DFT results

formula & space group & case & functional & remark & result & measured \\
\hline
MgZn₅S₃Se₃ & P3m1, #156 & ε_biax = +1.2% in the (0001) plane & r2SCAN+D3(BJ)-ATM & - & calculated minimum direct band gap 2.218 eV & - \\
Au4Zr2Se3S3 & Cm & - & r2SCAN meta-GGA & doubtful & mean high-frequency relative permittivity 9.314; mean long-wavelength refractive index 3.052 & - \\
BaPtSn & P6̄m2, #187 & - & DFT (PBEsol) & - & mean atomic volume 28.7 Å3/atom & - \\
In₂PbI₃Cl₃ & P1, #1 & - & DFT (PBEsol) & - & vt (polycrystal) 0.847 km/s; Debye temperature (elastic) 86.76 K & - \\
AgZrSe₂ & P3̄m1, #164 & - & optB88-vdW & - & mean atomic volume 21.9 Å3/atom & - \\
Pb₈SSe₃Te₄ & R3̄m, #166 & - & PET-MAD-S 1.6 (machine-learned potential) & without LO-TO splitting & ω_max(Γ) 140 cm-1 & - \\
rock-salt SrS & Fm-3m & - & PET-OMat-S (machine-learned potential) & - & mean atomic volume 27.9 Å3/atom & volume = 27.26 Å³/atom (diffraction) \\
YNi3Cu2 & P6/mmm & +1.5% biaxial strain in the (0001) plane & vdW-DF3-opt2 & - & density of states N(E) averaged over approximately EF ± 0.2 eV 0.706 states/eV per atom; E(ε) − E(0) 4.165 meV per atom; average in-plane stress (tensile positive) 3.820 GPa & - \\
Ga4Al3N4As3 & R3m & - & HSE06 hybrid DFT & - & density of states N(E) averaged over approximately EF ± 0.4 eV 0.052 states/eV per atom & - \\
Ca₄BiTe₂Br & I4/mmm, #139 & - & r2SCAN+D3(BJ) & - & calculated band gap 1.37 eV & - \\
Ga3AlSb3As & Pm & - & DFT (PBEsol) & - & mean atomic volume 27.2 Å3/atom & - \\
TaNbSi₂P₂ & P4mm, #99 & - & BEEF-vdW & - & density of states N(E) averaged over approximately EF ± 0.2 eV 0.256 states/eV per atom & - \\